Simulation summary

We ran PET-OMat-S (machine-learned potential) on ordered Ge₀.₃Si₀.₇ (#119) and found that its Voigt–Reuss–Hill shear modulus is 55.66 GPa, its Young's modulus (Voigt–Reuss–Hill average) is 134.7 GPa, its elastic stiffness constant C11 is 162.1 GPa, its elastic stiffness constant C12 is 22.87 GPa, its elastic stiffness constant C13 is 48.20 GPa and its elastic stiffness constant C33 is 133.6 GPa.

When 2H-tin(IV) sulfide is calculated with r2SCAN+rVV10, the calculated smallest valence-to-conduction band gap at the same k-point is 2.230 eV. Measurements on it find a smallest direct gap of 2.88 eV (CdI2 type (C6), direct transition, optical absorption).

When the cobalt nickel boride CoNiB (#46) is calculated with AM05, the mean density of states in a window of roughly ±0.2 eV centred on E_F is 1.057 states/eV per atom, the spin polarization near E_F is -26.70 % and the highest spin moment of any atom is 0.267 μ_B.

When the sodium calcium telluride Na₂Ca₃Te₄ (#215) is calculated with DFT-LDA, the Voigt–Reuss–Hill shear modulus is 5.19 GPa, the Young's modulus (Voigt–Reuss–Hill average) is 14.42 GPa, the elastic stiffness constant C11 is 29.46 GPa, the elastic stiffness constant C12 is 17.68 GPa and the elastic stiffness constant C44 is 4.77 GPa.

When HfZr3O8 (P1) (-1.5% uniaxial strain along [001]) is calculated with MACE-MPA-0+D3(BJ) (machine-learned potential), the strain energy is 1.360 meV atom⁻¹ and the tension-positive uniaxial stress is -2.397 GPa.

When ordered LiCl₀.₅I₀.₅ (#166) (-3.6% biaxial strain in the (10-10) plane) is calculated with GW (G0W0@PBE), the calculated energy gap is 5.04 eV.

When β-silicon nitride is calculated with GGA-PBEsol (remark: doubtful: it includes the strain energy of another functional's geometry), the enthalpy of formation is -1.38 eV per atom. In experiments on it, the formation enthalpy is -828 kJ/mol (powder, 298.15 K, fluorine combustion calorimetry).

When CrTiCN (#123) (-1% uniaxial strain along [100]) is calculated with DFT-LDA (remark: not the ground state), the mean density of states in a window of roughly ±0.2 eV centred on E_F is 0.836 states/eV per atom, the mean magnitude of the group velocity on the Fermi surface is 2.981 10⁵ m/s, the spin polarization near E_F is 41.14 %, the highest spin moment of any atom is 1.295 μ_B, the strain energy is 1.113 meV atom⁻¹ and the tension-positive uniaxial stress is -3.955 GPa.

When TiSiO4 (P2) (+3% uniaxial strain along [001]) is calculated with GGA-PBEsol, the volume is 16.3 A^3/atom.

When FeCoSi2 (P21) is calculated with DFT-LDA (remark: doubtful: it includes the strain energy of another functional's geometry), the enthalpy of formation is -0.73 eV per atom.

When Li2NbBiO6 (R3) (+1.5% biaxial strain in the (0001) plane) is calculated with GGA-PBEsol, the strain energy is 3.407 meV atom⁻¹ and the average in-plane stress (tensile positive) is 3.464 GPa.

When Co₂PtNiAl₄ intermetallic (#123) is calculated with revTPSS, the mean density of states in a window of roughly ±0.2 eV centred on E_F is 0.420 states/eV per atom.

We ran GW (G0W0@PBE) on the gallium aluminum phosphide GaAl₂P₃ (#156) (on the lattice of GaAl2As3) and found that its calculated smallest valence-to-conduction band gap at the same k-point is 1.897 eV.

We ran r2SCAN+rVV10 on Ba₂SiN₂Cl₂ (#12) and found that its m_e* is 0.50 m0.

When hexagonal zinc(II) selenide (+2% biaxial strain in the (0001) plane) is calculated with PET-MAD-S 1.6 (machine-learned potential), the volume is 23.4 A^3/atom. Experimentally, unstrained ZnSe (P63mc) has a volume of 22.39 Å³/atom (diffraction).

When Sn₂GeC (#115) (at 2 GPa) is calculated with GGA-PBE, the mean density of states in a window of roughly ±0.2 eV centred on E_F is 0.179 states/eV per atom and the mean magnitude of the group velocity on the Fermi surface is 3.785 10⁵ m/s.

We ran PBE+D3(BJ) on VHfTaS6 (P3m1) (-2% uniaxial strain along [1-100]) and found that its net spin moment is 0.11 μB/atom.

We ran GGA-PBE on SrEuAl₈ intermetallic (#65) (-1.5% biaxial strain in the (001) plane) and found that its lattice constant a is 6.131 Å, its unit-cell parameter b is 11.06 Å, its cell length c is 6.301 Å, its crystallographic density D_x is 3.539 g/cm^3, its nearest-neighbor distance averaged over all atoms is 2.744 Å and its shortest Eu–neighbor distance in the first coordination shell is 3.319 Å.

We ran GGA-PBEsol on the cesium copper iodide CsCuI₃ (#194) and found that its enthalpy of formation is -0.85 eV per atom.

When matlockite (PbFCl) is calculated with GGA-PBE (remark: doubtful), the direction-averaged hole mass m_h (harmonic mean) is 1.584 m0.

When demicheleite-(Cl) (bismuth sulfide chloride) (#62) (-4.5% uniaxial strain along [010], other dimensions held) is calculated with r2SCAN+rVV10, the direction-averaged hole mass m_h (harmonic mean) is 0.613 m0.

We ran GGA-PBE on CdPbSeTe (#160) and found that its enthalpy of formation is -0.42 eV per atom.

We ran r²SCAN on the strontium titanium niobium oxide Sr₂TiNbO₆ (#123) (+1.5% shear strain between [110] and [001]) and found that its nearest-neighbor distance averaged over all atoms is 2.133 Å, its shortest Ti–neighbor distance in the first coordination shell is 1.977 Å and its longest Ti–X distance (X = first-shell neighbor) is 1.991 Å.

When Fe₆CoPdNi₂ intermetallic (#99) (-1.5% uniaxial strain along [100]) is calculated with PET-OMat-S (machine-learned potential), the strain energy is 0.960 meV atom⁻¹ and the tension-positive uniaxial stress is -1.721 GPa.

When ordered WS₁.₅Se₀.₅ (#164) (P-3m1 order with 5% unlike pairs) is calculated with HSE06@PBE, the calculated energy gap is 1.26 eV.

When ordered W₀.₅Mo₀.₅Te₂ (#6) (-3% biaxial strain in the (001) plane, other dimensions held) is calculated with PBE+D3(BJ), the nearest-neighbor distance averaged over all atoms is 2.716 Å, the shortest Mo–neighbor distance in the first coordination shell is 2.683 Å and the longest Mo–X distance (X = first-shell neighbor) is 2.794 Å.

We ran GGA-PBE on NdPr4Ni2Zn3 (P4/mmm) and found that its lattice constant a is 3.632 Å and its cell length c is 18.18 Å.

We ran r²SCAN on Sr₃ZrHfTiO₉ (#38) (+0.75% biaxial strain in the (100) plane) and found that its direction-averaged hole mass m_h (harmonic mean) is 1.442 m0, its strain energy is 1.517 meV atom⁻¹ and its average in-plane stress (tensile positive) is 2.628 GPa.

When Ga₂BC₂ (#139) is calculated with PET-OMAD-S (machine-learned potential) (remark: without LO-TO splitting), the highest Γ-point phonon frequency is 1522 1/cm.

We ran PET-OMat-S (machine-learned potential) on the strontium cobalt tungsten sulfide Sr₂CoWS₆ (#225) (at 8 GPa) and found that its volume is 19.0 A^3/atom.

When Cs2PdI2F4 (C2/m) (+1% uniaxial strain along [010]) is calculated with GGA-PBE, the lattice constant a is 10.90 Å, the unit-cell parameter b is 7.451 Å, the cell length c is 8.833 Å, the crystallographic density D_x is 4.024 g/cm^3, the nearest-neighbor distance averaged over all atoms is 2.412 Å and the shortest Pd–neighbor distance in the first coordination shell is 1.984 Å.

We ran GGA-PBE on CsTlCl₃ (cesium thallium trichloride) (#221) and found that its volume is 34.8 A^3/atom.